DFT results

Task: estimate the LDA result for β-elemental tin (-0.5% uniaxial strain parallel to [001]).
Answer: V/N 26.0 A^3/atom
Measurements on unstrained Sn (I41/amd) find a volume of 27.06 Å³/atom (298 K, diffraction).

Q: What does PBE0 give for ordered Ba0.5Sr0.5SnS3 (Amm2)?
A: The theoretical E_g^dir is 1.592 eV.

Q: What does MACE-MPA-0 (machine-learned potential) give for AlGa3GeSb2Te (Cm)?
A: The V/N is 28.6 A^3/atom.

Task: estimate the revPBE0 result for SnGeSiO6 (P312) (remark: without LO-TO splitting).
Answer: ω_max(Γ) 790 cm^-1

Task: estimate the r2SCAN+SOC result for AuCd5 (P-62m).
Answer: near-Fermi-level density of states (DOS, window half-width ≈ 0.2 eV) 0.195 states/eV per atom

Task: estimate the HSE06 result for V2Co3Ni (Cmmm) (at 2.5 GPa).
Answer: lowest Γ-point phonon frequency excluding acoustic modes (imaginary reported as negative) 109.2 cm^-1

Task: estimate the HSE06 result for MnNiCu (I4mm).
Answer: net magnetization 1.63 μB/atom

Task: estimate the HISS result for Ag4Cu4Bi3Sb (P-43m).
Answer: near-Fermi-level density of states (DOS, window half-width ≈ 0.4 eV) 0.313 states/eV per atom, maximum zone-centre vibrational frequency of the computational cell 167.8 cm^-1 and alloy formation enthalpy from the F-43m parent compounds AgCuSb and AgCuBi -0.199 meV/atom

Q: What does r2SCAN+rVV10 give for Ba2Cu3P (Pmm2)?
A: The near-Fermi-level density of states (DOS, window half-width ≈ 0.2 eV) is 0.412 states/eV per atom.

Q: What does HSE06 give for LiZr3 (P63/mmc) (remark: without LO-TO splitting)?
A: The ω_max(Γ) is 384 cm^-1.

Task: estimate the PET-OMAD-S (machine-learned potential) result for AgGa3As2Se2 (P-4m2).
Answer: V/N 23.5 A^3/atom

Q: What does rVV10+SOC give for VSn2S5Se (P3m1)?
A: The net magnetization is 0.11 μB/atom.